Er2Be2GeO7 (P-421m): theory against experiment

Volume
- calculated, r2SCANh: 10.57 Å³/atom
- calculated, DFT (r2SCAN): 10.64 Å³/atom
- expt.: 10.86 Å³/atom (diffraction)